Simulation summary

FeCo$_{2}$In intermetallic [P4/mmm] was studied in LDA, where its volume equals 12.3 Å³/atom. In experiments on FeCo2In (Fm-3m), the volume is 11.67 Å³/atom (diffraction).